TM predicts that CaGaPO (P3m1) has a V/N of 17.7 Å³ per atom.

TM gives RbCsAg3AuP2 (Cm) a V/N of 30.9 Å³ per atom.

In experiments on VNi3 (I4/mmm), the volume is 11.14 Å³/atom (diffraction). PET-OMAD-S (machine-learned potential) gives D022 VNi3 a V/N of 10.8 Å³ per atom.

SevenNet-0 (machine-learned potential) predicts that Sc4C2SbTe (P-6m2) has a V/N of 18.1 Å³ per atom.